DFT results

r²SCAN+rVV10, against HSE06's band edges run on Mg2Cd3Se5 (I-4m2), As on Se's site finished: acceptor level above the VBM = 1.03 eV, ionisation energy of the defect's deepest level with respect to the closer band edge = 1.03 eV
r²SCAN run on CuHf6N4(01-15) (R-3m, rhombohedral) (remark: perhaps lowered by a distortion) finished: surface energy = 2.13 J/m²
r²SCAN run on TiO(SO4) (Pnma, orthorhombic) finished: E_form = -2.21 eV atom⁻¹; vs observed: TiO(SO4) (phase not stated): formation enthalpy -1637 kJ/mol (298 K)
r²SCAN+rVV10 run on rocksalt MnS finished: largest local moment = 4.28 μ_B, μ_0M_s = 0.00 T, energy of the lowest non-ferromagnetic order relative to the ferromagnetic state = -123 meV per magnetic atom; vs observed: ordered moment 5 μB (α, for Mn, low temperature, neutron diffraction)
r²SCAN run on tilasite (CaMg(AsO4)F) finished: volume per atom = 12.1 A^3/atom; vs observed: volume 12.11 Å³/atom (diffraction)
r²SCAN run on Mo2As3 (C2/m, monoclinic) finished: volume per atom = 17.4 A^3/atom
r²SCAN run on Hf2Ga(001) (I4/mcm, tetragonal) finished: surface energy = 2.07 J/m²
r²SCAN run on tetragonal BiOCl (P4/nmm, tetragonal) finished: volume per atom = 19.2 A^3/atom; vs observed: volume 18.49 Å³/atom (293 K, diffraction)
the study of a defect in DD-RSH-CAM (with r²SCAN+rVV10's lattice and size correction) run on wurtzite ZnTe, S interstitial (S_i) finished: donor level below the CBM (DD-RSH-CAM) = 2.67 eV, DD-RSH-CAM acceptor transition level of the defect relative to the valence band maximum = 1.90 eV, min(E_T − E_V, E_C − E_T) for the deepest defect level in DD-RSH-CAM = 0.92 eV
r²SCAN run on Rh4ZnAl3 (Pmmm, orthorhombic) finished: D_calc = 8.78 g/cm³, energy relative to competing phases = 1 meV atom⁻¹, crystal binding energy relative to isolated atoms = 5.29 eV atom⁻¹, total density of states (TDOS) at E_F = 0.18 per eV per atom
r²SCAN run on La2AgN (Cmcm), (101) surface (remark: perhaps lowered by a distortion) finished: surface energy = 0.88 J/m²
r²SCAN run on SnS2 (Fd-3m) finished: volume per atom = 23.7 A^3/atom